Compound, Symmetry, Case, Method, Volume per atom [Å³/atom], expt.
C₈H₆CrS₄, P-1, -, r2SCAN+rVV10, 14.7, -
LaAu₂Li₂, I4/mmm, -1.6% biaxial strain in the (001) plane, r²SCAN, 20.9, -
ordered Pd₂AgZn₀.₅Hg₀.₅, P4/mmm, -, LDA, 15.0, -
Zn₂BiI, P4/mmm, -, WC, 24.6, -
Mg₄Sn₃, Immm, -, r²SCAN, 23.3, -
PdPt₃Se₈, R-3, -, PBEsol, 19.3, -
ordered Al₀.₈In₀.₂P₀.₄Sb₀.₆, Imm2, -, PBEsol, 26.4, -
Ba3PtPd8, R-3m, -, HSE06, 20.4, -
CsTaI₆, C2/m, -, vdW-DF-C09, 41.1, -
3R-copper aluminum oxide, -, +1% uniaxial strain along [0001], rigid-ion Morse (force field), 9.9, unstrained CuAlO2 (R-3m): volume 10.04 Å³/atom (diffraction)
VAg₈, I4/mmm, spins alternating (110) planes, PBEsol, 16.6, -
C4H8N2O2Se, P-1, -1% biaxial strain in the (010) plane, r2SCAN+D3(BJ), 9.5, -